Compound, Symmetry, Case, expt., Functional, Calculated energy band gap [eV]
4H-ZnS, P63mc, -, band gap = 3.85 eV (4H), GW (G0W0@PBE), 3.11
trigonal Te, P3221, -0.8% uniaxial strain along [11-20], unstrained Te (P3221): band gap = 0.33 eV, PBE+D3(BJ), 0.00
SiGe, P-6m2, -1.5% biaxial strain in the (10-10) plane, "Si0.5Ge0.5 (alloy, amorphous): optical gap = 1.45 eV (film, hydrogenated a-Si,Ge:H, about 50 at.% Ge, glow discharge, Tauc plot)", GLLB-SC, 0.39
tantala (Ta₂O₅), Pmm2, -, Ta2O5 (phase not stated): band gap = 4.0 eV (approximate), DFT-r2SCAN, 2.59
MgCdCl4, -, sheet, -, DFT-HSE06, 5.79
Sn₂SbVO₆, Pmm2, with the lattice vectors of Sn₂SbNbO₆, -, DFT-HSE06, 0.00
defect chalcopyrite zinc gallium selenide, -, "+0.75% shear, axes [110] and [001]", "unstrained ZnGa2Se4 (defect chalcopyrite, I-4): band gap = 2.2 eV (298 K, approximate)", HSE06@PBE, 2.35
NaAgH2O2, P21212, +1% uniaxial strain along [100], -, DFT-PBEsol, 1.39